Calculated properties

1. ZnBaP2O7 [#2]: PBE+D3 optical dielectric constant 3.02
2. cubic perovskite ZrBaO3: revPBE+D3 optical dielectric constant 4.85 [experiment: electronic permittivity 4]
3. aragonite (CaCO3), structure relaxed at the r²SCAN level: r²SCAN with independent particles and G0W0's gap optical dielectric constant 2.58 [experiment: CaCO3 (calcite, R-3c): electronic permittivity 2.182 (along c, extrapolated from visible refractive index, refractive index dispersion)]
4. B1 KBr, lattice parameters and atomic positions from r2SCAN+rVV10: HSE06 (remark: on the structure from r²SCAN+rVV10) optical dielectric constant 2.45 [experiment: electronic permittivity 2.33 (rock-salt, square of optical refractive index)]
5. wurtzite BeO [P63mc], on the r2SCAN structure: r²SCAN with independent particles and r²SCAN's gap optical dielectric constant 2.93 [experiment: electronic permittivity 2.95 (wurtzite)]
6. B1 RbI: HSE06+D3 optical dielectric constant 2.74 [experiment: electronic permittivity 2.63 (NaCl structure, square of refractive index)]
7. α-MoZnO4: RPBE (remark: it relaxed far from the starting structure) optical dielectric constant 3.47
8. BiTeI [P3m1], on the r2SCAN+rVV10 structure: r²SCAN+rVV10 with independent particles and r²SCAN+rVV10's gap optical dielectric constant 11.9 [experiment: electronic permittivity 19 (in the basal plane)]
9. alpha-BiB3O6: PBE (remark: it relaxed far from the starting structure) optical dielectric constant 3.34 [experiment: electronic permittivity 2.9 (monoclinic, single crystal, along b, 300 K, polarized IR reflectivity)]
10. rock salt CaO: LDA optical dielectric constant 3.88 [experiment: electronic permittivity 3.28 (square of refractive index, labelled sodium D line)]
11. rock-salt NaBr [Fm-3m]: r2SCAN optical dielectric constant 2.72 [experiment: electronic permittivity 2.59]
12. MnTbO3 [#62]: BLYP optical dielectric constant 7.29 [experiment: electronic permittivity 5.37 (orthorhombic distorted perovskite, single crystal, along b, infrared reflectivity)]